DFT results

Calculations on CdMn4O5 (I-4) with r2SCAN+U yield a largest local moment of 4.02 μB, a magnetisation μ0M of 0.00 T and an energetic preference for ferromagnetism over the lowest-lying alternative ordering of -120 meV per magnetic atom.

With r2SCAN, we obtain for DyMn8Si (Cmcm) (remark: 4f moments left out) a largest local moment of 3.84 μB, a magnetisation μ0M of 0.00 T and a magnitude of the spin polarization at the Fermi level of 0.00 %.

With r2SCAN, we obtain for Ti6Nb3Mn12AlSn2 (P-3m1) a compression modulus of 74 GPa.

With r2SCAN, we obtain for BaTaCu2As3 (C2) a volumetric mass density of 6.61 g/cm³ and an E_coh of 4.39 eV/atom.

Calculations on Li2NiSn (F-43m) with r2SCAN yield a net magnetic moment μ of 0.00 μB/atom.

Calculations on FePdGa3 (P3m1) (double counting: fixed, bands: pbesol, kelvin: 600) with PBEsol+DMFT at 600 K with a fixed double counting yield a magnetic-ion PDOS normalized to the total DOS at the poorer DMFT gap edge (0 when the gap is absent or determined by a wide band) of 0.00 %.

With r2SCAN, we obtain for LaAuRuO4 (Pbam) a heat of formation of -1.85 eV/atom.

Calculations on TaOsIr (I41/amd) with r2SCAN yield a volumetric mass density of 20.49 g/cm³, an energy relative to competing phases of -20 meV atom⁻¹, an E_coh of 8.26 eV/atom and a density of states at the Fermi level of 0.50 per eV per atom.

Calculations on the K2Na2VMo3O12 (001) surface (P4mm) with r2SCAN yield a surface formation energy of 0.58 J/m2.

Calculations on thorium orthosilicate (I41/amd) with PBE0 yield a heat of formation of -3.52 eV/atom. Experimentally, it has a formation enthalpy of -2144 kJ/mol (powder, 298 K, oxide melt solution calorimetry).

With r2SCAN, we obtain for Li2Ti2Tc2O9 (P-3c1) a largest local moment of 1.58 μB, a magnetisation μ0M of 0.00 T and an energetic preference for ferromagnetism over the lowest-lying alternative ordering of -153.1 meV per magnetic atom.

With r2SCAN+rVV10, we obtain for Ga4Bi3As (P-43m) a net magnetic moment μ of 0.00 μB/atom.

Calculations on Pd2O(SO4) (P2/m) with r2SCAN+rVV10 yield a heat of formation of -0.95 eV/atom.

With r2SCAN, we obtain for SrVO3 (R-3m) a shear modulus G of 81 GPa and a modulus of elasticity in tension of 209 GPa. In experiments on SrVO3 (Pm-3m), the shear modulus is 90 GPa and the Young's modulus is 224 GPa.

With r2SCAN, we obtain for YSc5N6 (C2/m) a heat of formation of -2.10 eV/atom.

Calculations on B1 rubidium fluoride with the relaxation of a second structure type (r2SCAN) yield a ΔEg^DFT (initial phase → ZB phase) of -1.02 eV and a volumetric change ΔV/V on adopting the sphalerite (B3) structure of 33.9 %.

Calculations on Y2Mo2O7 (I41/a) with r2SCAN+U yield a shear modulus G of 93 GPa and a modulus of elasticity in tension of 242 GPa.

Calculations on AlSi6 (R-3m) with r2SCAN yield a heat of formation of 0.11 eV/atom.

With r2SCAN, we obtain for NaCoMn2S4 (Pmn21) a volumetric mass density of 3.08 g/cm³, an energy relative to competing phases of 75 meV atom⁻¹ and an E_coh of 3.92 eV/atom.

With r2SCAN, we obtain for La3Ti2N5 (I4/mmm) a heat of formation of -1.67 eV/atom.

Calculations on PtGaSi2 (P-3m1) with r2SCAN yield a net magnetic moment μ of 0.00 μB/atom.

Calculations on CsTlGe2Te3 (P213) with r2SCAN+rVV10 yield an atomic volume of 38.0 Å^3/atom.

With r2SCAN, we obtain for MnRu3Si4 (R3) a compression modulus of 207 GPa.

Calculations on Nb2FeCo (P2) with r2SCAN yield a volumetric mass density of 8.45 g/cm³, an energy relative to competing phases of 38 meV atom⁻¹, an E_coh of 5.64 eV/atom and a density of states at the Fermi level of 0.85 per eV per atom.

Calculations on Mg4Co4MnAl4Ge3O24 (R-3) with r2SCAN yield an atomic volume of 9.0 Å^3/atom.

Calculations on yttrium dititanate (C2/m) with PBEsol yield a shear modulus G of 37 GPa and a modulus of elasticity in tension of 101 GPa.

With r2SCAN, we obtain for K4Mg2OsTaO6F6 (P4/mmm) a largest local moment of 1.17 μB and a magnetisation μ0M of 0.00 T.

Calculations on Ti2RuO6 (P-31m) with r2SCAN yield a net magnetic moment μ of 0.00 μB/atom.

With r2SCANh, we obtain for Rh2WO6 (Pbcn) a volumetric mass density of 8.45 g/cm³ and an energy relative to competing phases of 146 meV atom⁻¹.

Calculations on MgV2O5 (Cmcm) with HSE06 yield a computed Eg^dir of 3.86 eV.

With HSE06, we obtain for zinc aluminate spinel a heat of formation of -2.76 eV/atom. In experiments on it, the formation enthalpy is -493.6 kcal/mol (gahnite, 298 K).

With r2SCAN, we obtain for Sc5Pt2Bi (C2/c) a volumetric mass density of 7.97 g/cm³, an energy relative to competing phases of 38 meV atom⁻¹, an E_coh of 5.18 eV/atom and a density of states at the Fermi level of 0.74 per eV per atom.